1. CdO$_7$V$_2$Zn in No. 5: LDA atomic volume 12.4 Å³ per atom
2. Al$_{12}$EuMg$_{16}$ in No. 217: PBE+U a 10.58 Å
3. Sc3InAlN5 in R3m: LDA hole effective mass (harmonic mean over directions) 0.594 m_e
4. ordered In$_{0.375}$Al$_{0.625}$N in No. 6, with the lattice vectors of Ga$_3$Al$_5$N$_8$: PBEsol mean nearest-neighbour distance 1.864 Å, ⟨d⟩ from the In site to its 4 NNs 2.039 Å
5. CoOPtSe in No. 160, -1.2% biaxial strain parallel to (10-10): PBE density of states within about 0.2 eV of the Fermi energy 0.432 states/eV per atom, Fermi-surface average of v$_F$ 3.229 10⁵ m/s, mean in-plane stress (negative in compression) -3.626 GPa
6. BaHfO$_7$Ti$_2$ in No. 74, under 12 GPa pressure: MACE-MPA-0 (machine-learned potential) atomic volume 11.9 Å³ per atom
7. ordered Au$_2$In$_{0.5}$Ga$_{0.5}$ in No. 5: PBE density of states within about 0.2 eV of the Fermi energy 0.289 states/eV per atom
8. LaLuO$_7$Si$_2$ in No. 5, with the lattice vectors of YLuSi$_2$O$_7$: PBE computed VBM–CBM gap 4.98 eV
9. HfNiSi$_4$Ti$_2$ in No. 123: WC computed VBM–CBM gap 0.00 eV
10. HfWCSi in R3m: SevenNet-l3i5 (machine-learned potential) atomic volume 14.3 Å³ per atom
11. Fe$_6$GaSn in No. 187, under 5 GPa pressure: PBE atomic volume 12.7 Å³ per atom
12. B$_3$N$_4$Sb in No. 25, with the lattice vectors of AlB$_3$N$_4$: rev-vdW-DF2 density of states within about 0.2 eV of the Fermi energy 0.350 states/eV per atom
13. 3C-aluminum nitride, -0.8% biaxial strain parallel to (110): PBE (remark: without LO-TO splitting) maximum zone-center phonon frequency (no LO-TO splitting) 653 1/cm; vs measured: AlN (F-43m): highest zone-centre phonon = 646 cm⁻¹ (film, infrared spectroscopic ellipsometry)
14. MgMnTe$_2$ in No. 164: PBEsol (remark: not the ground state) ΔH$_f$ -0.38 eV atom⁻¹
15. La3Ge2N3O4 in Immm: RPBE atomic volume 13.6 Å³ per atom
16. Ge$_5$SSe$_2$Te$_2$ in No. 1, Cm atomic arrangement with 0% mixed pairs: PBEsol a 3.995 Å, lattice parameter b 4.108 Å, cell length c 14.39 Å, crystallographic density D$_x$ 5.777 g cm⁻³, mean nearest-neighbour distance 2.664 Å
17. HfZrNb2N4 in Pmm2, -2% biaxial strain in the (001) plane: r2SCAN atomic volume 10.9 Å³ per atom
18. platinum diphosphide (PtP$_2$) in No. 205, with the lattice vectors of PtAs$_2$: PBEsol bulk elastic modulus 85 GPa
19. B$_2$N$_3$Sc in No. 156: PBE ΔH$_f$ -0.71 eV atom⁻¹
20. tantala (Ta$_2$O$_5$) in No. 59, biaxially strained by -1.5% in the (010) plane, cell otherwise fixed: MACE-MPA-0+D3(BJ) (machine-learned potential) (remark: doubtful) E$_{strain}$ 11.08 meV per atom, mean in-plane stress (negative in compression) -8.762 GPa
21. ordered GaSe$_{0.5}$S$_{0.5}$, ultrathin sheet, in-plane ε$_{xx}$ = ε$_{yy}$ = +1%: CHGNet 0.3.0 (machine-learned potential) minimum optical phonon frequency ω$_{min}$ at the Γ point (imaginary modes negative) -54.49 1/cm
22. FeH$_6$MgPb in No. 216, under 4 GPa pressure: PBEsol atomic volume 8.6 Å³ per atom
23. ordered SnS$_{0.5}$Se$_{0.5}$ in No. 31, +1.5% biaxial strain parallel to (010): LDA hole effective mass (harmonic mean over directions) 0.286 m_e
24. TaTi in No. 65, with the lattice vectors of TiW: LDA density of states within about 0.2 eV of the Fermi energy 1.480 states/eV per atom, Fermi-surface average of v$_F$ 4.242 10⁵ m/s
25. In3Ga2P4As in R3m, at 4 GPa: PBEsol atomic volume 22.6 Å³ per atom
26. CaMgFeH6 in F-43m, -1.5% biaxial strain in the (110) plane: HSEsol computed VBM–CBM gap 3.92 eV
27. Co$_2$Fe$_5$Ni$_2$Pd in No. 123: PET-OMat-S (machine-learned potential) ΔH$_f$ 0.01 eV atom⁻¹
28. As$_2$Ga$_3$P in No. 8, +2.4% uniaxial strain parallel to [001]: PBE+D3(BJ) atomic volume 22.5 Å³ per atom
29. Ba$_3$O$_9$TaTi$_2$ in No. 65, -1% uniaxial strain parallel to [001]: PBEsol (remark: doubtful) density of states within about 0.4 eV of the Fermi energy 0.189 states/eV per atom
30. C$_3$Hf$_4$N in No. 221: r2SCAN bulk elastic modulus 265 GPa
31. rock-salt hafnium nitride in No. 225: PET-OMat-S (machine-learned potential) bulk elastic modulus 255 GPa; vs measured: bulk modulus = 260 GPa
32. AlGaO$_3$ in No. 146, +1% biaxial strain parallel to (0001): PET-OMat-S (machine-learned potential) atomic volume 10.1 Å³ per atom